magnesium molybdenum fluoride MgMoF8 (P-1) | r²SCAN+rVV10 | heat of formation -3.0 eV atom⁻¹
NiSi2O5 (P1) | r²SCAN+U (remark: the magnetic order is undecided) | net magnetic moment μ 0.2 μB per atom
NaSbO3 (Cmcm) | r²SCAN | V/N 12 Å³ per atom [experimental value: NaSbO3 (R-3): volume = 12.92 Å³/atom (diffraction)]
AgTaSb2S6 (R-3m) | r²SCAN+rVV10 | crystallographic density Dx 4.43 g/cm³ | formation energy with respect to competing phases 182 meV per atom | cohesive energy 3.94 eV atom⁻¹
yttrium tantalum telluride Y2TaTe5 (Pnma) | r²SCAN+rVV10 | heat of formation -1.1 eV atom⁻¹
HfO(CO3) (P-62m) | r²SCAN+rVV10 | V/N 14 Å³ per atom
LaYCrO6 (P1) | r²SCAN | heat of formation -3.0 eV atom⁻¹
Mn2AlGe2 (Cmmm) | r²SCAN | largest atomic magnetic moment 3.84 μ_B | μ0M 0.00 T | absolute DOS spin polarization at EF 0.00 % | magnetic energy difference ΔE = E_other − EFM (lowest-energy other order) -90 meV per magnetic atom